DFT results

Formula; Space group; System; Theory; Mean atomic volume [Å3/atom]; measured
indium(III) antimonide (InSb); -; -0.5% uniaxial deformation along [001]; CHGNet 0.3.0 (machine-learned potential); 36.7; unstrained InSb (F-43m): volume 33.85 Å³/atom (diffraction)
MnBPO5; P3121; -; PBE+U; 10.2; -
PbCdSSe; P3m1; -; r²SCAN; 25.0; -
CsLiTaNbO6; R3m; -; MACE-MPA-0+D3(BJ) (machine-learned potential); 13.7; -